Computed values

At the rigid-ion Morse (force field) level, Zr$_3$GeO$_8$ [No. 121] (+1.6% uniaxial strain along [001]) shows a volume of 11.2 Å³/atom. Experimentally, unstrained Zr3GeO8 (I-42m) has a volume of 10.91 Å³/atom (diffraction).